First-principles data

Crystal  Symmetry  Theory  Theoretical band-gap energy [eV]  measured
BaZrN2  R-3m  r2SCAN meta-GGA  0.00  BaZrN2 (P4/nmm): band gap 1.97 eV (polycrystal, optical absorption edge)
CsCN  R3m  r2SCAN+rVV10  5.03  -
CaNi2As2  I4/mmm  r2SCAN meta-GGA  0.00  band gap 0 eV (a metal, no gap)
K2CuP  Cmcm  r2SCAN meta-GGA  1.32  -